First-principles data

formula & space group & case & experimental value & theory & remark & result \\
\hline
ZrAg₃KSe₄ & P4̄3m, #215 & ε = +1.6% along [110], all other strain components zero & - & HSE06 hybrid DFT & without LO-TO splitting & highest optical phonon frequency at Γ 281 cm^-1 \\
Tl₃CuP₂Te₂ & P4̄m2, #115 & - & - & PET-MAD-S 1.6 (machine-learned potential) & - & wavenumber of the lowest-lying optical phonon at the Brillouin zone centre (negative if imaginary) 31.99 cm^-1; directionally averaged lattice thermal conductivity κ_L at 300 K 5.759 W m⁻¹ K⁻¹; κ_L (⊥ c, 300 K) 6.220 W m⁻¹ K⁻¹; κ_L,c(300 K) 4.838 W m⁻¹ K⁻¹; κ_l,avg (300 K, no isotope scattering) 5.812 W m⁻¹ K⁻¹ \\
AlInSrTe₄ & P4/nbm, #125 & - & - & HSE06 hybrid DFT & - & calculated E_g (direct) 1.776 eV \\
TiRu4Zn2Ge & P4/mmm & - & - & r²SCAN-L & - & DOS near E_F (about ±0.2 eV) 0.919 states/eV per atom \\
Ru₃Nb₂La & P4/mmm, #123 & - & - & HSE03 & - & volume 18 Å^3/atom \\
GaRh₂Ta & I4/mmm, #139 & - & - & mBEEF & - & calculated VBM–CBM gap 0.0 eV \\
RuNa₂Cl₆ & R3̄, #148 & - & - & DFT-LDA & - & net spin moment 0.2 Bohr magnetons per atom \\
γ-gallium selenide & - & -2% [11̄00] uniaxial strain & unstrained GaSe (R3m): band gap = 2.0 eV & DD-r²SCANH & - & calculated VBM–CBM gap 2.3 eV \\
NaScS₂ & R3̄m, #166 & - & - & r2SCAN meta-GGA & - & calculated VBM–CBM gap 1.8 eV \\
MoTi₂C & C2/m, #12 & at the lattice parameters of Ti₂NbC & - & HISS & without LO-TO splitting & highest optical phonon frequency at Γ 650 cm^-1 \\
MoTa₇ & Cmmm, #65 & -0.8% (010) biaxial strain & - & PET-OMat-S (machine-learned potential) & without LO-TO splitting & highest optical phonon frequency at Γ 189 cm^-1 \\
L10 PtCo & - & +1% [001] uniaxial strain & unstrained PtCo (P4/mmm): volume = 13.34 Å³/atom (diffraction) & MEAM (force field) & - & volume 14 Å^3/atom \\
ScAlCO & P63mc & -0.8% uniaxial strain along [1-100] & unstrained ScAlCO (R-3m): volume = 11.55 Å³/atom (293 K, diffraction) & PET-MAD-S 1.6 (machine-learned potential) & - & volume 12 Å^3/atom \\
CoTiCrSi & F4̄3m, #216 & - & - & SevenNet-0 (machine-learned potential) & - & volume 12 Å^3/atom \\
Mg₂SrSe₃ & Immm, #71 & at the lattice parameters of CaMg₂Se₃ & - & DFT (PBEsol) & - & ε_s 19 \\
B₅N₃Sb₂ & Imm2, #44 & - & - & PET-MAD-S 1.6 (machine-learned potential) & - & volume 11 Å^3/atom \\
Y₄SrBa₂O₉ & R3, #146 & - & - & DFT (PBEsol) & - & formation energy -3.3 eV/atom \\
Al₂GaBAs₄ & R3m, #160 & at the lattice parameters of GaAl₂BP₄ & - & HSE06 hybrid DFT & - & calculated VBM–CBM gap 1.4 eV \\
SnGe₂Te₆ & C2/c, #15 & - & - & HSE06 hybrid DFT & - & calculated E_g (direct) 1.345 eV \\
ZnCuPt₂ & Cmmm, #65 & - & - & HSE06 hybrid DFT & - & calculated VBM–CBM gap 0.0 eV \\
InZr₄O₂S & P6̄m2, #187 & - & - & HSE06 hybrid DFT & - & calculated VBM–CBM gap 0.0 eV \\
In3Al2P2Sb3 & R3m & +3% uniaxial strain along [1-100] & - & N12 & without LO-TO splitting & highest optical phonon frequency at Γ 424 cm^-1 \\
CoAu3 & R-3m & - & - & r2SCAN meta-GGA & - & formation energy 0.1 eV/atom \\
InCuAgSc & F4̄3m, #216 & +1% (001) biaxial strain & - & r²SCAN+SOC & - & volume 18 Å^3/atom \\
Mg6La4CuAg & Fmm2 & - & - & PET-OMAD-S (machine-learned potential) & - & highest phonon frequency at q = 0 for the cell used in the calculation 248.5 cm^-1; E_mix (ref. Mg₃La₂Ag and Mg₃La₂Cu, both Pmm2) 0.217 meV atom⁻¹ \\
Sn₂Ge₃Se₂Te₂S & Cm, #8 & - & - & PET-OMat-S (machine-learned potential) & - & volume 27 Å^3/atom \\
InCuSiSe₄ & I4̄, #82 & - & - & MS0 & - & m_e* 0.19 m_0 \\
Mg2ZnC3N6 & C2/m & at 16 GPa & - & HSEsol & - & calculated VBM–CBM gap 4.6 eV \\
TiSiC₂ & P4̄m2, #115 & +1% [001] uniaxial strain & - & PBEsol+DMFT & - & calculated VBM–CBM gap 0.2 eV \\
SrTiP2O8 & C2/m & - & SrTiP2O8 (C2/c): volume = 12.90 Å³/atom (293 K, diffraction) & PET-OMat-S (machine-learned potential) & - & volume 13 Å^3/atom \\
HgScAu2Si2 & P-6m2 & - & - & PET-OMAD-S (machine-learned potential) & - & formation energy -0.4 eV/atom \\
Cu₂Mg₂Ba & I4/mmm, #139 & - & - & PET-MAD-S 1.6 (machine-learned potential) & without LO-TO splitting & highest optical phonon frequency at Γ 239 cm^-1 \\